Computed values

PET-OMat-S (machine-learned potential) run on K2HgSiSe4 [I-42m] (remark: without LO-TO splitting) finished: maximum zone-center phonon frequency (no LO-TO splitting) = 382 1/cm
HSE run on Sc2YN3 [Cmcm] finished: calculated bandgap energy = 0.95 eV
r²SCAN run on V6In2N [Fm-3m] finished: density of electronic states g(E) within roughly 0.2 eV on either side of the Fermi level = 0.908 states/eV per atom
r²SCAN run on Sr2Zn4InGaGe2 [Amm2] finished: density of electronic states g(E) within roughly 0.2 eV on either side of the Fermi level = 0.224 states/eV per atom
SevenNet-l3i5 (machine-learned potential) run on Mg2NiN2 [C2/m] finished: ΔHf = -0.42 eV per atom
SevenNet-l3i5 (machine-learned potential) run on HgSnSe2 [P4/mmm] finished: softest optical mode frequency at q = 0 (negative if unstable) = -55.88 1/cm
evGW0@r2SCAN run on ZnTe [P6422], -0.8% uniaxial strain along [1-100] finished: calculated Eg^dir = 1.544 eV [measured: unstrained ZnTe (zincblende, F-43m): band gap = 2.3 eV]
GGA-PBEsol run on Mg3PtAl3Ge2 [P-62m] finished: C33 = 146.9 GPa, C44 = 45.10 GPa, Hill-averaged Poisson ratio = 0.268, longitudinal sound velocity vl (polycrystalline) = 5.330 km s⁻¹, transverse sound velocity vt of the polycrystalline aggregate = 3.002 km s⁻¹, θD from the mean sound velocity = 383.3 K
PET-OMat-S+D3(BJ) (machine-learned potential) run on rock-salt ZnO [Fm-3m] finished: average lattice thermal conductivity at 300 K = 8.343 W/m·K, mean phonon thermal conductivity κph at 300 K, excluding phonon-isotope scattering = 8.434 W/m·K [measured: ZnO (P63mc): thermal conductivity = 60 W/(m K) (300 K)]
MACE-MPA-0 (machine-learned potential) run on Hf2CrMn3 [R-3m], +0.75% uniaxial strain along [1-100] finished: strain-induced change in total energy = 0.463 meV/atom, uniaxial normal stress (compression negative) = 1.381 GPa
GGA-PBEsol run on Li2GeF6 [P-31m], on the lattice of Li2SnF6 (remark: without LO-TO splitting) finished: maximum zone-center phonon frequency (no LO-TO splitting) = 561 1/cm
PET-MAD-S 1.6 (machine-learned potential) run on orthorhombic ZnAs, -1.6% uniaxial strain along [010] finished: average lattice thermal conductivity at 300 K = 3.402 W/m·K, mean phonon thermal conductivity κph at 300 K, excluding phonon-isotope scattering = 3.418 W/m·K [measured: unstrained ZnAs (Pbca): thermal conductivity = 2 W/(m K) (295 K, total conductivity measured at 2-400 K)]
DFT-LDA run on In2AlGaSe4 [I-42m] finished: ΔHf = -0.59 eV per atom
revTPSS run on Mo3Cu2Al3 [P3m1] finished: density of electronic states g(E) within roughly 0.2 eV on either side of the Fermi level = 0.640 states/eV per atom
rigid-ion Morse (force field) run on Mg3ZnO4 [C2/m], +1.6% biaxial strain in the (010) plane, other dimensions held finished: strain-induced change in total energy = 5.931 meV/atom, mean in-plane stress σ∥ (positive = tensile) = 6.086 GPa
r²SCAN run on CsK2AsO4 [I-42m] finished: ΔHf = -1.85 eV per atom
MS2 run on ScPtSn [F-43m] finished: density of electronic states g(E) within roughly 0.2 eV on either side of the Fermi level = 0.838 states/eV per atom, mean Fermi velocity ⟨vF⟩ = 3.841 10⁵ m/s
vdW-DF2 run on TaWNb2P4 [Fmm2] finished: mean atomic volume = 16.8 Å^3/atom
SevenNet-0 (machine-learned potential) run on Au2InO4 [I41/a], on the lattice of Cu2InO4 (remark: without LO-TO splitting) finished: maximum zone-center phonon frequency (no LO-TO splitting) = 659 1/cm
r2SCAN+rVV10 run on ScCo2Sn [Fm-3m], -1.5% biaxial strain in the (001) plane finished: mean atomic volume = 14.3 Å^3/atom [measured: unstrained ScCo2Sn (Fm-3m): volume = 14.81 Å³/atom (diffraction)]
PET-OMat-S (machine-learned potential) run on CoCuAl2 [Cmme] finished: mean atomic volume = 12.5 Å^3/atom
GGA-PBEsol run on ZrRuPtZn [Pmmm] finished: softest optical mode frequency at q = 0 (negative if unstable) = 125.2 1/cm, electron-phonon interaction constant lambda = 0.097, average distance an electron travels between collisions at 300 K = 31.90 nm
r²SCAN run on GaSnSb [P-3m1] (remark: without LO-TO splitting) finished: maximum zone-center phonon frequency (no LO-TO splitting) = 244 1/cm
GGA-PBEsol run on Ga4Sn [C2/m] finished: ΔHf = 0.04 eV per atom
HSE run on Ta5Pd [Cmmm] finished: mean atomic volume = 17.4 Å^3/atom
r2SCAN+D4 run on RbAcS2 [P63/mmc] finished: electron effective mass = 0.64 m0
GGA-PBEsol run on Ca3HgZn2Te6 [P3m1] (remark: doubtful) finished: average high-frequency dielectric constant = 7.378, long-wavelength index of refraction (isotropic average) = 2.716
AM05 run on Y4HfZrN6 [C2/m], -3.6% biaxial strain in the (001) plane, other dimensions held finished: density of electronic states g(E) within roughly 0.4 eV on either side of the Fermi level = 0.177 states/eV per atom
r²SCAN run on Pb2AlTaO6 [Fm-3m], at 3 GPa finished: mean atomic volume = 11.9 Å^3/atom
AM05 run on TiIr [Cmmm] finished: ΔHf = -0.85 eV per atom
HSE run on Sn7S3Se4 [R3m] finished: ΔHf = -0.37 eV per atom
rVV10 run on Zr2SSeTe2 [P3m1] finished: softest optical mode frequency at q = 0 (negative if unstable) = 19.48 1/cm